| Compound | Space group | System | Functional | Calculated band gap [eV] | experiment |
|---|---|---|---|---|---|
| CaSiF6 | R-3 | - | DFT (r2SCAN) | 8.73 | - |
| rock salt YP | - | - | r2SCAN+rVV10 | 0.00 | band gap = 1.0 eV |
| YPaO4 | I41/amd | - | DD-r2SCANH with spin-orbit coupling | 5.05 | - |
| MgNi3O4 | Pm-3m | - | r2SCAN+U | 3.53 | - |
| LaY3P4 | C2/m | - | r2SCAN+rVV10 | 0.00 | - |
| AcBr3 | R-3 | - | hybrid DFT (HSE06) | 5.57 | - |
| Ba2SiP4 | I-42d | - | hybrid DFT (HSE06) | 1.57 | - |
| double perovskite Ca2LuSbO6 | - | - | DFT (PBE) | 3.49 | - |
| RbTiPS5 | C2/m | - | r2SCAN+rVV10 | 1.44 | - |
| BaP2N4 | Ima2 | - | hybrid DFT (HSE06) | 4.38 | - |
| NaAgPdF6 | P312 | - | hybrid DFT (HSE06) | 2.27 | - |
| Cs2ZnSiO4 | Cm | - | hybrid DFT (HSE06) | 5.74 | - |
| MgThO3 | Pnma | non-spin-polarized | r2SCAN+U | 5.40 | - |
| NaBF4 | Pmn21 | - | hybrid DFT (HSE06) | 10.38 | - |
| TlCuSe | Pnma | - | hybrid DFT (HSE06) | 0.79 | TlCuSe (P4/nmm): band gap = 0.56 eV (polycrystal, doped, Arrhenius fit of Hall carrier density) |
| BaLa2W2O3N4 | I4/mmm | - | r2SCAN+rVV10 | 0.00 | - |